Calculations on Sb8Te3 (space group R-3m) with rev-vdW-DF2 yield a ρ_calc of 6.42 g/cm3, an energy above the convex hull of competing phases of 6 meV atom⁻¹ and a total density of states (TDOS) at EF of 0.07 per eV per atom.

With r2SCAN+rVV10, we obtain for ordered Cd0.2Zn0.8Se (space group I-4m2) a mean atomic volume of 23.5 Å^3/atom.

With r2SCAN, we obtain for AuBe5-type ZrNi5 (space group F-43m) an E_form of -0.30 eV/atom. Experimentally, it has a formation enthalpy of -209.9 kJ/mol (powder, calorimetry).

With r2SCAN, we obtain for KLiZnS2 (space group I-4m2) a theoretical E_gap of 3.11 eV.